With r2SCAN+rVV10, we obtain for HgCdBe2Te4 in I-4 an E_f of -0.39 eV atom⁻¹.
With r2SCAN, we obtain for Mn2CoAs3 in R-3m a shear elastic modulus of 49 GPa and a Young's modulus of elasticity of 127 GPa.
Calculations on HgZn3Ga4As4Te4 in Pm with r2SCAN+rVV10 yield a shear elastic modulus of 32 GPa and a Young's modulus of elasticity of 80 GPa.
With an optimally tuned hybrid (PBE-based, with a spin-orbit correction), we obtain for K7AsS2 in Cmcm an offset of the lowest direct gap above the band gap, calculated with the optimally tuned hybrid of 0.03 eV.
With r2SCAN, we obtain for Zr4Ru3Ag2 in I4/mmm a cell volume per atom of 18.0 Å³ per atom.
Calculations on Au in Cmcm with r2SCAN+D4 yield a calculated energy gap of 0.00 eV. Experiment gives Au (phase not stated) a band gap of 0 eV (a metal, no gap).
With r2SCAN, we obtain for PaVO5 in Pma2 a calculated minimum vertical gap between the valence and conduction bands of 2.00 eV.
Calculations on CuTe in P3m1 with r2SCAN+D4 yield a cell volume per atom of 23.4 Å³ per atom. Experimentally, CuTe (Pmmn) has a volume of 21.37 Å³/atom (diffraction).
With r2SCAN+rVV10, we obtain for LiYGeS3 in P2_1/m a density ρ of 3.17 g cm⁻³ and a cohesive energy per atom of 4.65 eV atom⁻¹.
With r2SCAN+rVV10, we obtain for Mg3Se2S in C2 a bulk modulus B of 54 GPa.
With r2SCAN, we obtain for the (010) face of La2Pb5Sn3 in Cmmm a surface energy σ of 0.29 J m⁻².
Calculations on IrSiAsP in P2_1/c with G0W0 with spin-orbit coupling yield a calculated energy gap of 1.46 eV.
With r2SCAN+rVV10, we obtain for Ta7S12 in C2/m a density ρ of 7.78 g cm⁻³, an energy relative to competing phases of 17 meV/atom, a cohesive energy per atom of 6.26 eV atom⁻¹ and a total DOS at the Fermi energy of 0.39 per eV per atom.
Calculations on Ta2NiOs3Rh2 in P-4m2 with r2SCAN yield a density ρ of 17.36 g cm⁻³, a cohesive energy per atom of 7.32 eV atom⁻¹ and a total DOS at the Fermi energy of 0.726 per eV per atom.
Calculations on Cd5(OH)S4Cl in P21/m with HSE06+D3 yield a cell volume per atom of 21.7 Å³ per atom.
With r2SCAN, we obtain for LaP2O2N3 in P2_1/c a shear elastic modulus of 73 GPa and a Young's modulus of elasticity of 188 GPa.
With r2SCAN, we obtain for ordered In0.2Ga0.8N in P3m1 a bulk modulus B of 180 GPa.
With r2SCANh, we obtain for Ag3PdIn2(SO4)6 in P-1 a calculated energy gap of 1.24 eV.
With r2SCAN, we obtain for the (001) face of Mg2TiO4 in P4_122 a surface energy σ of 1.21 J m⁻².
With PBEsol, we obtain for the (001) face of WNiB in Pnma (no spin) a workfunction of 5.01 eV.
Calculations on Ge7V3O20 in Cmmm with r2SCAN+U yield a magnetic energy difference ΔE = E_other − EFM (lowest-energy other order) of -6 meV per magnetic atom.
With r2SCAN, we obtain for Sm3InS6 in Pnnm a cell volume per atom of 22.4 Å³ per atom. Experiment gives Sm3InS6 (Pnnm) a volume of 21.95 Å³/atom (diffraction).
With r2SCAN+rVV10, we obtain for the (131) face of La3SiTe2 in C2/c a surface energy σ of 0.67 J m⁻².
Calculations on the (201) surface of La4YON4 in C2/m with PBEsol yield a workfunction of 2.04 eV.
With r2SCAN+D4, we obtain for Pt3Ag2B in Cmcm an E_f of -0.16 eV atom⁻¹.
With r2SCAN+rVV10, we obtain for ordered GeTe0.5Se0.5 in R3m an E_f of -0.10 eV atom⁻¹.
With r2SCAN, we obtain for Mg2Cd15Si6B2O32 in P-1 a net magnetization of 0.00 μ_B/atom.
With r2SCAN, we obtain for the (101) face of MgCuGe in P4/nmm a surface energy σ of 1.04 J m⁻².
With r2SCAN, we obtain for 3R-CuGaO2 a net magnetization of 0.00 μ_B/atom.
Calculations on Heusler Co2MnSb in Fm-3m with r2SCAN yield a density ρ of 9.18 g cm⁻³, an energy relative to competing phases of -9 meV/atom, a cohesive energy per atom of 3.97 eV atom⁻¹ and a total DOS at the Fermi energy of 0.20 per eV per atom.
Calculations on TlBiO3 in R-3 with vdW-DF3-opt2 yield a density ρ of 8.11 g cm⁻³ and an energy relative to competing phases of 156 meV/atom.
With RPBE, we obtain for the (010) face of Pt3Au2Hg2Cd4 in Cmmm a ΔE_O (RPBE) of 2.39 eV, a RPBE-calculated adsorption energy E_ads for OOH of 4.14 eV and a RPBE-calculated ΔE_ads(O) − ΔE_ads(OOH) of -1.74 eV.